Calculated properties

* Sr₃ZrTi₂O₉ [#123], +2.4% (001) biaxial strain: revPBE computed smallest direct gap 2.097 eV
* MgZn₂O₃ [#156]: vdW-DF-C09 computed smallest direct gap 1.299 eV [experiment: MgZn2O3 (alloy, P63mc): band gap 3.99 eV (film, optical transmission)]
* Mg2SeTe [R3m]: HSE06@PBE computed smallest direct gap 2.510 eV
* MgZn₅O₆ [#164]: PBEsol0 computed smallest direct gap 3.472 eV
* GaAl₃Sb₂As₂ [#6], -1% uniaxial strain parallel to [010]: PBEsol computed smallest direct gap 0.304 eV
* Mg₄Hg₂SeSTe₄ [#5]: HSE06 computed smallest direct gap 1.734 eV
* Ba₂ZrTiO₆ [#123], -1.5% uniaxial strain parallel to [110]: revTPSS computed smallest direct gap 2.035 eV
* thortveitite-type Mg₂As₂O₇, +2% strain along [100], no Poisson relaxation: r²SCAN computed smallest direct gap 4.071 eV
* MgCdZn2S4 [Amm2]: PBEsol computed smallest direct gap 1.820 eV
* Pb₃SeTe₂ [#164], under an applied pressure of 3 GPa: r²SCAN computed smallest direct gap 0.837 eV
* ordered Sn₀.₁Si₀.₄Ge₀.₅ [#119]: PBE computed smallest direct gap 0.282 eV
* TiO2 [Fd-3m]: GW (G0W0@PBE) computed smallest direct gap 5.633 eV [experiment: TiO2 (anatase, I41/amd): smallest direct gap 3.5 eV]
* Al₃B₅N₆P₂ [#156]: r²SCAN+rVV10+SOC computed smallest direct gap 0.359 eV
* CuInP2Se6 [P-31c], +1.5% biaxial strain in the (0001) plane, other dimensions held: PBE+D3(BJ) (remark: doubtful: the gap is so narrow that the bands may be crossed or inverted) computed smallest direct gap 0.098 eV
* ZnGeN₂ [#160], +1.6% (0001) biaxial strain: PBEsol0 computed smallest direct gap 0.983 eV [experiment: unstrained ZnGeN2 (orthorhombic, Pna21): band gap 3.3 eV (direct)]
* KMgSb [#129], biaxially strained by -4.5% in the (001) plane, cell otherwise fixed: HSE06@PBE computed smallest direct gap 2.162 eV
* CaSn2CdO4 [Pm]: HSE06@PBE computed smallest direct gap 2.109 eV
* ordered Ge₀.₈₁₂₅Si₀.₁₈₇₅ [#8], -0.5% uniaxial strain parallel to [010]: GFN1-xTB (tight binding) computed smallest direct gap 0.342 eV
* alpha-Bi₂SeO₅ [#39]: PBE+D3 computed smallest direct gap 2.905 eV
* YSc₂Ga₂N₅ [#71], constrained to the YSc₂Al₂N₅ lattice: PBEsol computed smallest direct gap 0.903 eV
* WMoSe4 [P-3m1]: PBE0 computed smallest direct gap 2.517 eV [experiment: WMoSe4 (alloy, P63/mmc): smallest direct gap 1.6 eV (80 K, reflectance)]
* B2AlP2As [P3m1], +1.2% uniaxial strain along [0001]: PBE0 computed smallest direct gap 3.092 eV
* zinc-blende HfC [F-43m]: LDA computed smallest direct gap 0.212 eV
* low quartz (SiO₂): HSE06 computed smallest direct gap 7.840 eV [experiment: SiO2 (P42/mnm): optical gap 8.75 eV (single crystal, 290 K, optical absorption threshold)]